Calculated properties

DFT (r2SCAN) gives VWMoSi6 (space group Fmm2) a resistivity at 300 K of 21.7 μΩ cm.
When Zn0.5Cd0.5S0.5Se0.5 (wurtzite, P63mc) is measured, the band gap is 2.45 eV (film, 300 K, optical transmission). DFT (PBEsol) gives ordered Zn₀.₅Cd₀.₅S₀.₅Se₀.₅ (space group No. 26) a calculated smallest direct gap of 1.142 eV.
DFT (r2SCAN) gives ordered In₀.₅Al₀.₂₅Ga₀.₂₅S (space group No. 121) a formation energy of -0.81 eV/atom.
SCAN+rVV10 predicts that AlBN₂ (space group No. 156) (shear strain of +2.25% between the [11-20] and [1-100] directions) has an energy relative to the unstrained cell of 1.771 meV/atom and a shear stress of 3.013 GPa.
DFT (r2SCAN) predicts that ordered W₀.₅Mo₀.₅GeSi (space group No. 8) has an electron-phonon coupling constant λ of 0.097 and an electrons' mean free path at 300 K of 32.71 nm.
hybrid DFT (HSE06) gives ordered In₀.₅Al₀.₅P₀.₅As₀.₅ (space group No. 25) (+0.75% uniaxial deformation along [001]) a calculated band gap of 1.62 eV.
As measured, Ba2CaWO6 (I4/m) has a volume of 14.81 Å³/atom (diffraction). DFT (PBEsol) gives Ba2CaWO6 (space group I4/m) a volume of 14.6 Å³/atom.
Experimentally, Lu3NbO7 (alloy, Fm-3m) has a band gap of 3.8 eV (absorption edge in optical transmission). B3LYP predicts that Lu₃NbO₇ (space group No. 63) has a calculated band gap of 4.63 eV.
As measured, Zr3N4 (Pnma) has a band gap of 1.8 eV (optical absorption). hybrid DFT (HSE06) predicts that Zr₃N₄ (space group No. 62) has a calculated band gap of 2.02 eV.
LAK gives NbMoSi₄C₆ (space group No. 156) a density of states within about 0.4 eV of the Fermi level of 0.265 states/eV per atom, a spin polarisation near the Fermi level of 2.32 % and a largest spin moment on one atom of 0.528 μB.
hybrid DFT (HSE06) gives V6Mo (space group R-3) (-3% biaxial strain in the (0001) plane) (remark: doubtful) an energy relative to the unstrained cell of -9.696 meV/atom.
r2SCAN0 predicts that Ga2AlTe3 (space group C2/m) (+2.4% uniaxial strain along [010]) has a calculated smallest direct gap of 2.561 eV.